MgHgS2 in Pmc21 was studied in vdW-DF3-opt1, where its volume per atom equals 24.1 Å³/atom.

Within PET-MAD-S 1.6 (machine-learned potential), Al2SbAsS6Se2 in #1 is found to have a volume per atom of 26.3 Å³/atom.

Cu3Si in #225 was studied in TM, where its volume per atom equals 11.5 Å³/atom.

Zr4TiCrN6 in #12 was studied in HSE06, where its volume per atom equals 11.4 Å³/atom.

Rh2CoPb in #139 was studied in SevenNet-l3i5 (machine-learned potential), where its volume per atom equals 15.7 Å³/atom.

Within SevenNet-0 (machine-learned potential), Fe5Ni4Si3 in Imm2 (Imm2 order with 50% unlike pairs) is found to have a volume per atom of 10.9 Å³/atom.

In4Bi in #164 was studied in OFR2, where its volume per atom equals 27.0 Å³/atom.

Within CHGNet 0.3.0 (machine-learned potential), Ca2Cu6P5 in #139 (-1.6% (001) biaxial strain) is found to have a volume per atom of 15.0 Å³/atom.

Y5Nb2O12 in #12 (-2% (001) biaxial strain) was studied in r2SCAN, where its volume per atom equals 13.1 Å³/atom.

In3TiSn2O6 in #15 was studied in PBEsol, where its volume per atom equals 15.1 Å³/atom.

AsInS2 in #160 was studied in LDA (remark: doubtful: it relaxed to a cell whose proportions differ from the given one's by over 8%), where its volume per atom equals 20.9 Å³/atom.

TaNbCo4Mo2 in #115 (+1% (001) biaxial strain) was studied in PBEsol, where its volume per atom equals 13.2 Å³/atom.

Within PBEsol, Ba4Hf3S10 in #139 is found to have a volume per atom of 25.3 Å³/atom.

InTlF6 in #148 was studied in PBEsol, where its volume per atom equals 15.4 Å³/atom.

Li8Sn in I4/mmm was studied in PET-OMat-S (machine-learned potential), where its volume per atom equals 18.9 Å³/atom.

V3Si5C8 in #156 was studied in MACE-MPA-0 (machine-learned potential), where its volume per atom equals 11.0 Å³/atom.

Hf4C2TeSe in #187 was studied in SevenNet-l3i5 (machine-learned potential), where its volume per atom equals 17.0 Å³/atom.

chalcopyrite-type ZnSiP2 (+0.8% (001) biaxial strain) was studied in r2SCAN, where its volume per atom equals 19.1 Å³/atom.

Within HSE06+D3, ScBr2I in #12 (+2.4% (001) biaxial strain) is found to have a volume per atom of 36.1 Å³/atom.

Within MACE-MPA-0 (machine-learned potential), Zn2SSe in Cm (-0.5% uniaxial strain along [100]) is found to have a volume per atom of 22.0 Å³/atom.

Hg3Zn3SSe5 in P3m1 was studied in PET-MAD-S 1.6 (machine-learned potential), where its volume per atom equals 25.6 Å³/atom.

ZrTi3SSe7 in #8 was studied in rev-vdW-DF2, where its volume per atom equals 22.1 Å³/atom.

Within PBEsol, LiSn2Cl5 in P1 (+3% biaxial strain in the (001) plane) is found to have a volume per atom of 27.9 Å³/atom.

Within r2SCAN+rVV10+SOC, CaBr2 in Pnma is found to have a volume per atom of 32.4 Å³/atom. Measurements on CaBr2 (Pnnm) find a volume of 32.74 Å³/atom (diffraction).

TiWCo4Ag2 in #115 was studied in LDA, where its volume per atom equals 12.4 Å³/atom.

BaAg2GeSe2Te2 in #42 was studied in r2SCAN, where its volume per atom equals 29.8 Å³/atom.

Li2MgSnS4 in #82 was studied in PBEsol, where its volume per atom equals 22.1 Å³/atom.

Within MACE-MPA-0 (machine-learned potential), BaYPdNiO5 in #99 is found to have a volume per atom of 13.6 Å³/atom.

Within PBEsol, CoSi in #12 is found to have a volume per atom of 11.5 Å³/atom.

Within r2SCAN, Ba3Sr3Ir3Al2Ga in #8 (uniaxial strain ε = +1.6% along [010]) is found to have a volume per atom of 35.3 Å³/atom.

Within r2SCAN, dhcp Al in #194 is found to have a volume per atom of 15.9 Å³/atom. As measured, Al (Fm-3m) has a volume of 16.41 Å³/atom (diffraction).

ScAgZn2 in #225 was studied in WC, where its volume per atom equals 16.0 Å³/atom.